When Hf$_4$N$_2$AsSb (space group P-6m2, hexagonal) is calculated with SevenNet-l3i5 (machine-learned potential) (remark: doubtful: it relaxed to a cell whose proportions differ from the given one's by over 8%), the lowest optical phonon at the zone centre (negative if imaginary) is 44.73 cm⁻¹.

We ran B1WC on Sc2ZnTiO6 (space group R-3) and found that its calculated band gap is 4.58 eV.

When Cs$_2$Rb$_2$Li$_2$BiSb (space group Pm, monoclinic) is calculated with WC (remark: doubtful: it includes the strain energy of another functional's geometry), the energy of mixing from CsRbLiSb and CsRbLiBi in the P21/m structure is 0.224 meV/atom.

When ZrGe (space group Cmcm, orthorhombic) (on the lattice of ZrSi) is calculated with r²SCAN (remark: without LO-TO splitting), the highest zone-center phonon frequency is 279 cm-1.

We ran PET-MAD-S 1.6 (machine-learned potential) on LuZrPSe (space group R3m, rhombohedral) and found that its shear modulus (Hill average) is 57.12 GPa, its Young's modulus (Hill average) is 144.2 GPa, its elastic constant C11 is 161.4 GPa, its elastic constant C12 is 53.91 GPa, its elastic constant C13 is 75.72 GPa and its elastic constant C33 is 186.1 GPa.

We ran PBEsol on CsLaLuF7 (space group Amm2) (remark: doubtful) and found that its hole mass (harmonic mean over directions) is 7.031 m_e.

When Pb$_2$Ge$_2$STe$_3$ (space group R3m, rhombohedral) (+3.6% biaxial strain in the (0001) plane, other dimensions held) is calculated with LDA, the energy relative to the unstrained cell is 24.02 meV/atom and the mean in-plane stress, positive in tension is 3.648 GPa.

We ran PET-OMat-S (machine-learned potential) on Ru$_2$RhAl$_3$ (space group P4/mmm, tetragonal) and found that its volume is 13.5 Å³/atom.

We ran PBEsol on BaZn$_2$P$_2$ (space group Fmmm, orthorhombic) and found that its density of states within about 0.4 eV of the Fermi level is 0.321 states/eV per atom and its highest zone-centre vibration of the computed cell is 262.8 cm⁻¹.

When V$_2$Ag$_2$C (space group R-3m, rhombohedral) is calculated with rMS-RPBEl, the density of states within about 0.2 eV of the Fermi level is 0.737 states/eV per atom.

We ran HSE06 on Pt$_4$GaSn (space group P4/mmm, tetragonal) and found that its lowest optical phonon at the zone centre (negative if imaginary) is 81.04 cm⁻¹.

We ran PBEsol on ScGaAl$_2$N$_4$ (space group Cmmm, orthorhombic) and found that its bulk modulus is 239 GPa.

We ran LDA on ZnAsP (space group I2$_1$2$_1$2$_1$, orthorhombic) and found that its lowest optical phonon at the zone centre (negative if imaginary) is 79.42 cm⁻¹.

We ran PBEsol on AgZnVSO$_3$ (space group P1, triclinic) and found that its shear modulus (Hill average) is 10.21 GPa, its Young's modulus (Hill average) is 28.37 GPa, its energy of mixing from AgZnVO4 and AgZnVS4 in the I-4 structure is -26.42 meV/atom, its Poisson's ratio (Hill average) is 0.389, its longitudinal speed of sound in a polycrystal is 3.579 km/s and its transverse speed of sound in a polycrystal is 1.524 km/s.

We ran PET-MAD-S 1.6 (machine-learned potential) on AlTiZnGa (space group Pmmm) and found that its lowest optical phonon at the zone centre (negative if imaginary) is 147.2 cm⁻¹.

When Ta$_3$W$_2$ (space group R-3m, rhombohedral) is calculated with PBEsol (remark: without LO-TO splitting), the highest zone-center phonon frequency is 188 cm-1.

We ran rev-vdW-DF2 on Ag$_2$ScGaSSe$_3$ (space group P1, triclinic) (remark: doubtful: it includes the strain energy of another functional's geometry) and found that its formation energy is -0.72 eV/atom.

In the lab, CuI (F-43m) at ambient pressure shows a band gap of 3.0 eV (approximate). When γ-CuI (at 1 GPa) is calculated with PBEsol, the calculated smallest direct gap is 1.219 eV.

When LaAlO3 (R-3c) is measured, the band gap is 5.6 eV (single crystal, optical measurement). When LaAlO$_3$ (space group Imma, orthorhombic) is calculated with r2SCANh, the calculated band gap is 5.12 eV.

We ran HSE06 on anti-NiAs-type RhB and found that its volume is 10.0 Å³/atom.

Experiment gives AuSn4 (Aea2) a volume of 24.84 Å³/atom (diffraction). When eta-AuSn$_4$ (space group Ccce, orthorhombic) is calculated with MACE-MPA-0 (machine-learned potential), the volume is 26.2 Å³/atom.

We ran PBEsol on ZrSi4C5 (space group I-4) and found that its hole mass (harmonic mean over directions) is 1.290 m_e, its shear modulus (Hill average) is 98.28 GPa, its Young's modulus (Hill average) is 253.4 GPa, its elastic constant C11 is 306.7 GPa and its elastic constant C12 is 135.2 GPa.

We ran PBEsol on GaSbO$_4$ (space group C2/m, monoclinic) (on the lattice of ScSbO4) and found that its lowest optical phonon at the zone centre (negative if imaginary) is 88.58 cm⁻¹.

When Ge0.2Si0.8 (alloy, amorphous) is measured, the optical gap is 1.62 eV (film, hydrogenated (a-Si1-xGex:H), glow discharge). We ran evGW0@r2SCAN on ordered Ge$_{0.2}$Si$_{0.8}$ (space group C2/m, monoclinic) and found that its calculated band gap is 1.02 eV.

When RbCl$_2$ (space group I4/mmm, tetragonal) is calculated with HSE06, the formation energy is -1.40 eV/atom.

When SrMg$_2$SbBi (space group P3m1, trigonal) is calculated with DD-RSH-CAM, the calculated band gap is 1.43 eV.

We ran PET-OMat-S (machine-learned potential) on TaAgGe2 (space group P4/nmm) and found that its volume is 17.2 Å³/atom.

In experiments on KAgSe (P4/nmm), the volume is 25.84 Å³/atom (diffraction). When KAgSe (space group P63/mmc) is calculated with BEEF-vdW, the volume is 29.5 Å³/atom.

When HfPd$_5$Al (space group P4/mmm, tetragonal) is calculated with PBEsol, the lowest optical phonon at the zone centre (negative if imaginary) is 108.7 cm⁻¹, the resistivity from phonons at 300 K (in the basal plane) is 5.708 μΩ cm, the resistivity from phonons at 300 K (along c) is 8.122 μΩ cm, the electron-phonon coupling constant λ is 0.091 and the electrons' mean free path at 300 K is 37.41 nm.

We ran MACE-MPA-0 (machine-learned potential) on Ta$_4$Nb$_3$ (space group P6/mmm, hexagonal) (-2.4% biaxial strain in the (0001) plane) and found that its energy relative to the unstrained cell is 26.69 meV/atom and its mean in-plane stress, positive in tension is -10.18 GPa.

We ran PBEsol on Hg$_2$Mg$_3$S$_4$Se (space group R3m, rhombohedral) (remark: doubtful: the gap is so narrow that the bands may be inverted) and found that its hole mass (harmonic mean over directions) is 0.171 m_e.

We ran r²SCAN on Y$_2$ZnSi (space group Amm2, orthorhombic) (on the lattice of Y2ZnAl) and found that its density of states within about 0.2 eV of the Fermi level is 1.021 states/eV per atom, its mean Fermi velocity is 2.669 10⁵ m/s, its Drude plasma energy (mean over directions) is 3.259 eV and its resistivity times mean free path, ρλ (mean over directions) is 14.54 10⁻¹⁶ Ω m².